Computed values

FrRbTiCl6 (francium rubidium titanium chloride) [F-43m] (on the lattice of FrCsTiCl6) was studied in HSE06 hybrid DFT, where its computed Eg equals 3.7 eV.
Within DFT (PBEsol), Rb2KTlI4 (rubidium potassium thallium iodide) [P2/m] is found to have a bulk modulus of 13 GPa.
InPO4 [I41/amd] was studied in SevenNet-0+D3(BJ) (machine-learned potential), where its c44 equals 67.32 GPa, its Poisson's ratio νH in the Hill approximation equals 0.331, its longitudinal sound speed in the polycrystalline material equals 6.715 km s⁻¹, its transverse sound velocity vt of the polycrystalline aggregate equals 3.377 km s⁻¹ and its Debye temperature from elastic wave velocities equals 503.2 K.
Zn7Se3Te4 [R3m] was studied in HISS, where its computed Eg equals 1.8 eV.
Within PBEsol+SOC, YSc2InN4 (yttrium scandium indium nitride) [Cmmm] (-0.5% biaxial strain in the (001) plane) is found to have a computed direct gap Eg,dir of 0.683 eV.
Within HSE06 hybrid DFT, double perovskite MgLa2GeO6 (+1% uniaxial strain along [11-20]) is found to have a stress along the uniaxial loading direction (positive for tension) of 2.544 GPa.
LiCu2VSe4 (lithium copper vanadium selenide) [P-42m] was studied in r²SCAN+SOC, where its average volume per atom equals 24 Å³ per atom.
Within r²SCAN+rVV10, TiNbCN [Pmma] (remark: doubtful: it includes the strain energy of another functional's geometry) is found to have an E_form of -1.2 eV/atom.
Within DFT (PBEsol), Cu2In2TeS3 [C2] is found to have a density ρ of 5.301 g/cm^3, an average nearest-neighbour interatomic distance of 2.371 Å, a cell parameter a of 12.68 Å, a lattice parameter b of 5.670 Å, a c-axis lattice parameter of 5.636 Å and a lattice parameter β (conventional cell) of 116.2 degrees.
Sn3Si6C [Imm2] (+2% biaxial strain in the (001) plane) was studied in PET-OMat-S (machine-learned potential) (remark: without LO-TO splitting), where its highest phonon wavenumber at q = 0 (without LO–TO splitting) equals 453 cm-1.
BaY2S2Se2 [Cccm] was studied in r²SCAN0, where its computed direct gap Eg,dir equals 4.204 eV.
Within SCAN, L12 NbZn3 is found to have an electronic DOS in a window of about ±0.2 eV centered on the Fermi energy of 0.320 states/eV per atom and a Fermi velocity averaged over the Fermi surface of 5.821 10⁵ m/s.
Ca5S4Se [C2/m] was studied in r2SCAN meta-GGA (remark: doubtful), where its conduction-band effective mass equals 0.42 m₀.
Experimentally, PtBa (P63/mmc) has a volume of 30.01 Å³/atom (293 K, diffraction). Within CHGNet 0.3.0 (machine-learned potential), PtBa intermetallic [P63/mmc] is found to have an average volume per atom of 32 Å³ per atom.
Within r²SCAN+D3(BJ), Ca3Al2GaSi2NbO14 [C2] (remark: doubtful: it includes the strain energy of another functional's geometry) is found to have a mixing enthalpy with respect to P321 Ca3Al3Si2NbO14 and P321 Ca3Ga3Si2NbO14 of 0.400 meV per atom.
B2 ScCu [Pm-3m] was studied in DFT (PBEsol), where its bulk modulus equals 98 GPa.
VCrNbC3 (vanadium chromium niobium carbide) [C2] was studied in HSE12s, where its electronic DOS in a window of about ±0.4 eV centered on the Fermi energy equals 0.203 states/eV per atom, its degree of spin polarisation around EF equals -43.39 % and its largest local spin magnetic moment μ_spin equals 2.554 μB.
Within HSE12s, WRuCu2 intermetallic [I-4m2] (remark: without LO-TO splitting) is found to have a highest phonon wavenumber at q = 0 (without LO–TO splitting) of 245 cm-1.
Experimentally, BN (F-43m) at ambient pressure has a volume of 5.91 Å³/atom (diffraction). r-BN (at 1.5 GPa) was studied in rev-vdW-DF2, where its average volume per atom equals 9 Å³ per atom.
Y6Co4NiPd intermetallic [I4/mmm] was studied in HISS, where its magnetic moment equals 0.2 μB per atom.
Within PET-OMAD-S (machine-learned potential), Cs2CaTe2 (cesium calcium telluride) [Ibam] is found to have a Hill-averaged shear modulus GH of 4.19 GPa, a Hill-averaged Young's modulus of 11.33 GPa, a Poisson's ratio νH in the Hill approximation of 0.353, a longitudinal sound speed in the polycrystalline material of 2.185 km s⁻¹, a transverse sound velocity vt of the polycrystalline aggregate of 1.042 km s⁻¹ and a Debye temperature from elastic wave velocities of 95.80 K.
zircon-type YVO4 (-1.5% biaxial strain in the (001) plane) was studied in r2SCAN meta-GGA, where its strain-induced change in total energy equals 4.970 meV per atom and its average in-plane normal stress (+ tensile, − compressive) equals -4.116 GPa.
Within rVV10, Sc2InGaS6 [Pm] is found to have an average volume per atom of 24 Å³ per atom.
BePbCd2S4 (beryllium lead cadmium sulfide) [I-42m] was studied in DFT (PBEsol), where its harmonic mean of the directional hole effective masses equals 0.482 m₀ and its highest zone-center phonon frequency of the computed cell equals 498.7 cm-1.
Within DFT (PBEsol), Ni2Ga2Al intermetallic [P-3m1] (+1% biaxial strain in the (0001) plane) (remark: doubtful) is found to have a strain-induced change in total energy of 2.633 meV per atom.
CdInAsS [R3m] was studied in r2SCAN meta-GGA, where its average volume per atom equals 27 Å³ per atom.
CaV2O6 (calcium vanadium oxide) [C2/m] was studied in RS-DDH, where its computed Eg equals 5.4 eV.
Ca4GeP [P4/mmm] was studied in r2SCAN meta-GGA, where its c-axis resistivity scaling figure of merit (ρ0λ) equals 26.51 10⁻¹⁶ Ω m².
Within PBE0, delafossite CuInO2 is found to have a computed Eg of 2.5 eV.
Sn3CdSSe3 [R3m] was studied in HSE06 hybrid DFT (remark: doubtful: it includes the strain energy of another functional's geometry), where its E_form equals -0.4 eV/atom.
WRu2Zn [P4/mmm] was studied in DFT (PBEsol), where its computed Eg equals 0.0 eV.
In experiments on HfSb2 (Pnnm), the volume is 24.00 Å³/atom (diffraction). Within MACE-MPA-0 (machine-learned potential), HfSb2 (hafnium antimonide) [I4/mcm] is found to have an average volume per atom of 24 Å³ per atom.